Computed values

DFT-HSE06 gives LiBaSi₂BO₇ (C2, #5) a computed band gap of 7.41 eV.
DFT-HSE06 gives B2F4 (P21/c) a computed band gap of 6.76 eV.
DFT-HSE06 gives cubic perovskite CsCaF₃ (Pm3̄m, #221) a computed band gap of 9.12 eV.
DFT-HSE06 gives Cu₃AsS₄ (I4̄2m, #121) a computed band gap of 1.20 eV. Experiment gives it a band gap of 1.2 eV.